Compound	Symmetry	System	Functional	Result	experiment
Li2AgAlN2	Pmn21, No. 31	-	PBE	cell parameter a 3.218 angstrom; lattice constant b 8.269 angstrom; c 4.843 angstrom; density 4.555 g cm⁻³; average nearest-neighbor distance ⟨d_NN⟩ 1.995 angstrom; shortest Ag–X distance (X in the first shell) 2.364 angstrom	-
EuGe2 (europium digermanide)	P6/mmm, No. 191	ε_biax = +3% in the (0001) plane	LDA	cell parameter a 4.410 angstrom; c 3.958 angstrom; density 7.405 g cm⁻³; average nearest-neighbor distance ⟨d_NN⟩ 2.772 angstrom; shortest Eu–X distance (X in the first shell) 3.225 angstrom; d_max from Eu to its first coordination shell 3.225 angstrom	unstrained EuGe2 (hexagonal, EuGe2 type, P-3m1): density 6.67 g/cm³ (pycnometry)
Ge3N4 (germanium nitride)	P31c, No. 159	ε_biax = -0.5% in the (0001) plane	LDA	cell parameter a 8.124 angstrom; c 5.924 angstrom; density 5.374 g cm⁻³; average nearest-neighbor distance ⟨d_NN⟩ 1.818 angstrom; shortest N–X distance (X in the first shell) 1.811 angstrom; d_max from N to its first coordination shell 1.835 angstrom	unstrained Ge3N4 (α, P31c): a = 8.196, c = 5.93 Å, density 5.25 g/cm³
HgZnS2	P63mc, No. 186	at a pressure of 3 GPa	r2SCAN	cell parameter a 3.909 angstrom; c 26.25 angstrom; density 6.309 g cm⁻³; average nearest-neighbor distance ⟨d_NN⟩ 2.355 angstrom; shortest S–X distance (X in the first shell) 2.284 angstrom; d_max from S to its first coordination shell 2.515 angstrom	-
LiCo6P4	P-6m2, No. 187	-	PBE	cell parameter a 6.535 angstrom; c 3.330 angstrom; density 6.532 g cm⁻³; average nearest-neighbor distance ⟨d_NN⟩ 2.259 angstrom; shortest Co–X distance (X in the first shell) 2.176 angstrom; d_max from Co to its first coordination shell 2.617 angstrom	-
YF3 (yttrium fluoride)	Pnma, No. 62	ε_biax = +4.5% in the (001) plane	PBE	cell parameter a 6.472 angstrom; lattice constant b 7.233 angstrom; c 4.357 angstrom; density 4.752 g cm⁻³; average nearest-neighbor distance ⟨d_NN⟩ 2.300 angstrom; shortest Y–X distance (X in the first shell) 2.280 angstrom	YF3 (orthorhombic beta-YF3 type, Pnma): a = 6.367, b = 6.858, c = 4.393 Å (293 K, Pnma setting, X-ray diffraction, on the paper's own axes); unstrained YF3 (Pnma): density 5.069 g/cm³
Pb2HfTiO6	Imm2, No. 44	-	PBEsol	cell parameter a 5.711 angstrom; lattice constant b 8.021 angstrom; c 5.775 angstrom; density 9.248 g cm⁻³; average nearest-neighbor distance ⟨d_NN⟩ 2.039 angstrom	-
Fe5Ni	Cmmm, No. 65	ε_biax = -0.75% in the (001) plane	PBE	cell parameter a 4.012 angstrom; lattice constant b 8.581 angstrom; c 4.071 angstrom; density 8.008 g cm⁻³; average nearest-neighbor distance ⟨d_NN⟩ 2.461 angstrom; shortest Ni–X distance (X in the first shell) 2.465 angstrom	-
TlIn	R-3m	-	PBE	cell parameter a 3.454 angstrom; c 16.95 angstrom; density 9.082 g cm⁻³; average nearest-neighbor distance ⟨d_NN⟩ 3.454 angstrom	-
ZrSiC2	R3m, No. 160	at a pressure of 2.5 GPa	PBEsol	cell parameter a 3.273 angstrom; c 67.01 angstrom; density 4.594 g cm⁻³; average nearest-neighbor distance ⟨d_NN⟩ 1.970 angstrom; shortest Zr–X distance (X in the first shell) 2.088 angstrom; d_max from Zr to its first coordination shell 2.233 angstrom	-
LiV2P2O8	P21, No. 4	-	PBE+U	cell parameter a 4.838 angstrom; lattice constant b 10.34 angstrom; c 5.935 angstrom; angle between the a and c axes of the conventional cell 90.80 deg	-
V3Fe3C	Fd-3m, No. 227	-	PBE	cell parameter a 10.76 angstrom	a = 10.897 Å (η carbide, Fe3W3C type, X-ray diffraction)